Simulation summary

Ta₂NbB₆ [R-3m] / rSCAN (remark: doubtful) / electronic DOS in a window of about ±0.4 eV centered on the Fermi energy: 0.307 states/eV per atom
L12 CuPd₃ / PBEsol / electronic DOS in a window of about ±0.4 eV centered on the Fermi energy: 0.925 states/eV per atom / arithmetic mean of the Voigt and Reuss shear moduli: 61.27 GPa / VRH Young's modulus: 166.4 GPa / maximum zone-centre vibrational frequency of the computational cell: 237.1 1/cm / ΔH_mix from the Fm-3m end members Pd and Cu: -67.81 meV atom⁻¹ / νH: 0.358
rock-salt TiN / PBEsol / electronic DOS in a window of about ±0.4 eV centered on the Fermi energy: 0.402 states/eV per atom / Drude plasma energy ħω_p averaged over directions: 7.923 eV / bulk resistivity × MFP, directional mean: 5.940 10⁻¹⁶ Ω m² [experimental value: plasma energy = 7 eV]
Ta [Im-3m] / r²SCAN / electronic DOS in a window of about ±0.4 eV centered on the Fermi energy: 1.236 states/eV per atom / Drude plasma energy ħω_p averaged over directions: 8.870 eV / bulk resistivity × MFP, directional mean: 4.322 10⁻¹⁶ Ω m² [experimental value: plasma energy = 6.2 eV]
Mg₄RhAu₃ [Im-3m] / r²SCAN / electronic DOS in a window of about ±0.4 eV centered on the Fermi energy: 0.393 states/eV per atom / alloy formation enthalpy from the Pm-3m parent compounds MgRh and MgAu: -7.724 meV atom⁻¹
V [Im-3m] / PBE / electronic DOS in a window of about ±0.4 eV centered on the Fermi energy: 1.635 states/eV per atom
δ-HfN / PBE / electronic DOS in a window of about ±0.4 eV centered on the Fermi energy: 0.308 states/eV per atom
rock-salt YAs [Fm-3m] / LDA (remark: doubtful) / electronic DOS in a window of about ±0.4 eV centered on the Fermi energy: 0.110 states/eV per atom
gamma2′-AuCd / LDA / electronic DOS in a window of about ±0.4 eV centered on the Fermi energy: 0.269 states/eV per atom
MgCd₅ [P-62m] / PBE / electronic DOS in a window of about ±0.4 eV centered on the Fermi energy: 0.272 states/eV per atom
Mg₃TiB₈ [P6/mmm] / PBEsol / electronic DOS in a window of about ±0.4 eV centered on the Fermi energy: 0.273 states/eV per atom / arithmetic mean of the Voigt and Reuss shear moduli: 150.7 GPa / VRH Young's modulus: 351.8 GPa / single-crystal elastic constant C11: 479.8 GPa / single-crystal elastic constant C12: 56.58 GPa / single-crystal elastic constant C13: 61.71 GPa
Li₃Ca [Pm-3m] / PBE / electronic DOS in a window of about ±0.4 eV centered on the Fermi energy: 0.752 states/eV per atom
face-centered cubic Ir / r²SCAN / electronic DOS in a window of about ±0.4 eV centered on the Fermi energy: 0.898 states/eV per atom
TaVAl₆ [Cmmm] / PBE / electronic DOS in a window of about ±0.4 eV centered on the Fermi energy: 0.253 states/eV per atom / arithmetic mean of the Voigt and Reuss shear moduli: 100.2 GPa / VRH Young's modulus: 237.6 GPa / maximum zone-centre vibrational frequency of the computational cell: 396.5 1/cm / alloy formation enthalpy from the I4/mmm parent compounds VAl₃ and TaAl₃: 7.886 meV atom⁻¹ / νH: 0.186
NbV₃ [Fm-3m] / PBE / electronic DOS in a window of about ±0.4 eV centered on the Fermi energy: 1.548 states/eV per atom
cubic TiAl₃ / PBEsol / electronic DOS in a window of about ±0.4 eV centered on the Fermi energy: 0.538 states/eV per atom / arithmetic mean of the Voigt and Reuss shear moduli: 74.92 GPa / VRH Young's modulus: 183.8 GPa / maximum zone-centre vibrational frequency of the computational cell: 353.1 1/cm / νH: 0.227 / longitudinal wave speed cL in a polycrystal: 7.813 km/s [experimental value: TiAl3 (tI8, I4/mmm): shear modulus = 93 GPa (polycrystal, average of single-crystal constants); TiAl3 (I4/mmm): Young's modulus = 215 GPa, Poisson's ratio = 0.196 (ultrasonic pulse echo)]
Sc3PtAu2 [P-3m1] / PBEsol / electronic DOS in a window of about ±0.4 eV centered on the Fermi energy: 0.735 states/eV per atom / arithmetic mean of the Voigt and Reuss shear moduli: 41.68 GPa / VRH Young's modulus: 112.8 GPa / maximum zone-centre vibrational frequency of the computational cell: 221.6 1/cm / alloy formation enthalpy from the Pm-3m parent compounds ScAu and ScPt: 2.852 meV atom⁻¹ / νH: 0.353
rock-salt ScSb / LDA / electronic DOS in a window of about ±0.4 eV centered on the Fermi energy: 0.217 states/eV per atom
B2 CoAl [Pm-3m] / PBE / electronic DOS in a window of about ±0.4 eV centered on the Fermi energy: 0.424 states/eV per atom
ZrNb₂B₆ [R-3m] / PBEsol / electronic DOS in a window of about ±0.4 eV centered on the Fermi energy: 0.270 states/eV per atom / arithmetic mean of the Voigt and Reuss shear moduli: 225.1 GPa / VRH Young's modulus: 534.0 GPa / maximum zone-centre vibrational frequency of the computational cell: 803.6 1/cm / alloy formation enthalpy from the P6/mmm parent compounds ZrB₂ and NbB₂: 1.709 meV atom⁻¹ / νH: 0.186
CsCl-type RuAl / PBEsol / electronic DOS in a window of about ±0.4 eV centered on the Fermi energy: 0.733 states/eV per atom / arithmetic mean of the Voigt and Reuss shear moduli: 116.2 GPa / VRH Young's modulus: 296.6 GPa / single-crystal elastic constant C11: 342.6 GPa / single-crystal elastic constant C12: 159.9 GPa / single-crystal elastic constant C44: 136.6 GPa [experimental value: shear modulus = 106 GPa (polycrystal, experimental column of Table 8), Young's modulus = 271 GPa (polycrystal, experimental column of Table 8)]
HfNi2Si2 [Fmmm] / PBEsol / electronic DOS in a window of about ±0.4 eV centered on the Fermi energy: 0.552 states/eV per atom / arithmetic mean of the Voigt and Reuss shear moduli: 86.18 GPa / VRH Young's modulus: 224.8 GPa / maximum zone-centre vibrational frequency of the computational cell: 521.6 1/cm / νH: 0.304 / longitudinal wave speed cL in a polycrystal: 5.888 km/s
CsCl-type RuSi [Pm-3m] / PBEsol / electronic DOS in a window of about ±0.4 eV centered on the Fermi energy: 0.150 states/eV per atom / arithmetic mean of the Voigt and Reuss shear moduli: 119.6 GPa / VRH Young's modulus: 313.8 GPa / single-crystal elastic constant C11: 543.4 GPa / single-crystal elastic constant C12: 144.5 GPa / single-crystal elastic constant C44: 83.85 GPa
NbW [Pm-3m] / PBEsol / electronic DOS in a window of about ±0.4 eV centered on the Fermi energy: 0.640 states/eV per atom / arithmetic mean of the Voigt and Reuss shear moduli: 85.52 GPa / VRH Young's modulus: 230.4 GPa / maximum zone-centre vibrational frequency of the computational cell: 241.2 1/cm / ΔH_mix from the Im-3m end members Nb and W: -48.02 meV atom⁻¹ / νH: 0.347
RuRhAl2 [P4/mmm], 2 + 2 superlattice / PBE / electronic DOS in a window of about ±0.4 eV centered on the Fermi energy: 0.426 states/eV per atom
B2 RhAl [Pm-3m] / PBE (remark: doubtful) / electronic DOS in a window of about ±0.4 eV centered on the Fermi energy: 0.303 states/eV per atom
Sr [Fm-3m] / r²SCAN / electronic DOS in a window of about ±0.4 eV centered on the Fermi energy: 1.210 states/eV per atom
In [I4/mmm] / LDA / electronic DOS in a window of about ±0.4 eV centered on the Fermi energy: 0.410 states/eV per atom
L10 PdAu [P4/mmm] / LDA (remark: doubtful) / electronic DOS in a window of about ±0.4 eV centered on the Fermi energy: 0.964 states/eV per atom
rock-salt YS [Fm-3m] / MS2 / electronic DOS in a window of about ±0.4 eV centered on the Fermi energy: 0.421 states/eV per atom
L12 PtAu₃ / PBE / electronic DOS in a window of about ±0.4 eV centered on the Fermi energy: 0.457 states/eV per atom / ΔH_mix from the Fm-3m end members Pt and Au: 37.95 meV atom⁻¹
Sc₃SnC [Pm-3m] / vdW-DF2 / electronic DOS in a window of about ±0.4 eV centered on the Fermi energy: 0.524 states/eV per atom